GeZrSi2O8 (I-4m2); RPBE (remark: doubtful: it includes the strain energy of another functional's geometry); ΔE$_{f}$: -2.17 eV atom⁻¹
zincblende InP (F-43m), biaxial ε$_{∥}$ = +2%, (001) plane; rev-vdW-DF2 (remark: without LO-TO splitting); maximum zone-center phonon frequency (no LO-TO splitting): 283 cm^-1; vs lab value: unstrained InP (zincblende, F-43m): highest zone-centre phonon = 308.2 cm⁻¹ (4.2 K, quoted from earlier work)
rhombohedral Li$_{2}$TaPO$_{6}$ (R-3); SevenNet-0 (machine-learned potential); C44: 139.6 GPa; polycrystalline Poisson's ratio ν (Hill average): 0.256; longitudinal sound velocity v$_{l}$ (polycrystalline): 7.702 km/s; shear sound speed (polycrystalline): 4.408 km/s; Θ$_{D}$ (elastic): 698.2 K
orthorhombic SbNbSe$_{4}$ (Cmmm); PET-MAD-S 1.6 (machine-learned potential); V/N: 26.8 Å³ per atom